DFT results

formula, symmetry, case, functional, volume [Å³/atom], experiment
Al1 B2 N3, Cm, uniaxial [100] strain of -3%, SCAN+rVV10, 8, -
Co2 Cu1 Ni1 Zr8, P422, -, HSE03, 18, -
Cs3TaS2Se2, Fmm2, +2% biaxial strain in the (001) plane, GGA-PBEsol, 39, -
Al1 K1 S2, C2, -, PET-MAD-S 1.6 (machine-learned potential), 30, -
CsKAuP, P21/m, -, r²SCAN, 32, -
Ba1 Co1 Ir2, R3m, -, r²SCAN+rVV10, 23, -
TaNbAsP, Pc, +1% biaxial strain in the (010) plane, Hartree-Fock, 17, -
Pt2Si, I4/mmm, -, r²SCAN, 15, volume = 15.49 Å³/atom (diffraction)
B1 Pd1, P4/nmm, -, PET-OMAD-S (machine-learned potential), 11, -
BaTl2Te4, Cccm, -, r²SCAN, 40, -
B1 Cl1, P42/nmc, at 1 gigapascals, HSE06+D3, 21, B1 Cl1 (P42/nmc) at ambient pressure: volume = 22.29 Å³/atom (diffraction)
Mg2 S1 Se1, P-4m2, -, LDA, 23, -